Computed values

MACE-MPA-0 (machine-learned potential) run on α-quartz GeO2(0001) slab, 5.8 Å film finished: surface energy = 1.52 J/m²
PBEsol run on Mg2Si, (111) film, about 15 Å thick, with Ca for the outermost Mg finished: mean distance to the nearest neighbour = 2.759 Å, height between the outermost atoms = 13.43 Å, distance from a replaced site to the nearest atom of the rest of the film = 2.853 Å
PBEsol run on lacunar spinel GaTa4Se8(001) slab, 5.2 Å film finished: mean distance to the nearest neighbour = 2.517 Å, distance between the film's outermost nuclei = 3.436 Å, shortest distance between two atoms = 2.458 Å
PBEsol run on PtPd2Bi3(11-20) slab (space group R-3c, #167), 7.4 Å film finished: surface energy = 0.78 J/m²
PBE run on Zn2SO (space group P4/mmm), (110) surface, 9.5 Å film (remark: doubtful: it includes the strain energy of another functional's geometry) finished: surface energy = -0.27 J/m²
r2SCAN run on MgSiN2(11-20) slab (space group P3m1, #156), 6.2 Å film finished: electron affinity = 2.79 eV
PBE run on Zr3Hf3N8 (space group Imm2), neutral Zr vacancy (6-fold site), 28-atom cell finished: mean outward shift of the defect site's first shell of neighbours = 0.210 Å, largest shift of a host atom = 0.219 Å
PBEsol run on PbSnTe2, (110) film, about 10 Å thick ({100} on the underlying cubic axes), with Ge for the outermost Sn finished: electron affinity = 4.20 eV
r2SCAN run on Si3H (space group P-3m1), sheet, 2 layers finished: theoretical smallest direct gap = 1.713 eV
CHGNet 0.3.0 (machine-learned potential) run on Si2CGe (space group R3m, #160) finished: volume = 14.6 Å³ per atom
SevenNet-0 (machine-learned potential) run on ordered ZnS0.5Se0.5(11-20) slab (space group R3m, #160), 3.9 Å film finished: surface energy = 0.28 J/m²
MS2 run on SrMg2FeH8(10-10) slab (space group P-3m1, #164), 7.8 Å film (remark: doubtful) finished: ionization potential = 4.40 eV
PBE+D3 run on Cu(111) slab (space group Fm-3m, #225), 16.8 Å film finished: work function = 4.82 eV [measured: work function 4.9 eV (fcc, (111) face, STM local work function spectroscopy)]
PBE0@PBE run on Bi3SbS2Te4 (space group Cm) finished: theoretical band gap = 1.19 eV
PBEsol run on W3MoSSe7 (space group P3m1), neutral W vacancy (site 2 of 3), 36-atom cell finished: theoretical gap between filled and empty levels = 0.000 eV
PBE run on CoAs(010) slab (space group Pnma, #62), 5.2 Å film finished: work function = 4.80 eV
PET-MAD-S 1.6+D3(BJ) (machine-learned potential) run on Cd2Zn3S5 (space group R3m) finished: formation energy = -0.95 eV per atom
PBE+D3(BJ) run on TiSbSe2Te2 (space group Pm, #6), 2D sheet, 2 layers finished: density of states within about 0.2 eV of the Fermi level = 0.346 states/eV per atom
HSE06@PBE run on Ga3PAs2(10-10) slab (space group P63mc, #186), 3.4 Å film finished: theoretical band gap = 2.63 eV
PBE run on NiAu (space group R-3m, #166), neutral nickel on the gold site, 32-atom cell finished: largest spin moment on one atom = 0.569 μB
PBEsol run on BeCdZnSe3(11-20) slab (space group P3m1, #156), 4.0 Å film finished: electron affinity = 3.49 eV
r2SCAN run on Rh2Al9, (001)-oriented film, about 9 Å thick finished: work function = 4.46 eV
PBE run on Na3AsSe4(100) slab (space group P-421c, #114), 11.1 Å film finished: electron affinity = 4.63 eV
PBE+D4+SOC run on β-InSe (space group P63/mmc), sheet, 1 layer finished: ionization potential = 5.97 eV
PET-OMAD-S (machine-learned potential) run on Ba2Ni5Ge4 (space group C2/m, #12) finished: volume = 18.6 Å³ per atom
HSE06@PBE run on GeSiO4 (space group P21212), (010) surface, 7.0 Å film finished: electron affinity = 4.00 eV
rev-vdW-DF2 run on SnPtS4 (space group C2/m, #12), 2D sheet, 1 layer finished: mean distance to the nearest neighbour = 2.434 Å, height between the outermost atoms = 2.831 Å, lattice constant a = 3.613 Å, lattice constant b = 6.245 Å
PBE run on WTiO4(100) slab (space group I-4m2, #119), 3.9 Å film (remark: doubtful: it includes the strain energy of another functional's geometry) finished: surface energy = 0.72 J/m²
PBE run on ordered Sn0.5Ge0.5C (space group R3m, #160) finished: lattice constant a = 3.434 Å, lattice constant c = 16.86 Å, density = 6.232 g/cm³, mean distance to the nearest neighbour = 2.042 Å, mean distance from Ge to its 4 nearest neighbours = 2.054 Å
PBE+D3(BJ) run on NbS2 (space group P63/mmc), sheet, 1 layer finished: cleavage energy = 0.60 J/m²
r²SCAN+rVV10 run on Mo4SSe3Te4 (space group P3m1, #156), substitutional antimony impurity at the molybdenum site (next to 6 Te), 1 in 16 (remark: doubtful: the result may have an error that comes from the set-up or the analysis) finished: mean distance from the doped site to its 6 nearest neighbours = 2.940 Å
MACE-MPA-0 (machine-learned potential) run on Pt2Al3 (space group P-3m1, #164), substitutional gallium impurity at the aluminum site (11-fold site), 1 in 18 finished: substitution energy = 0.61 eV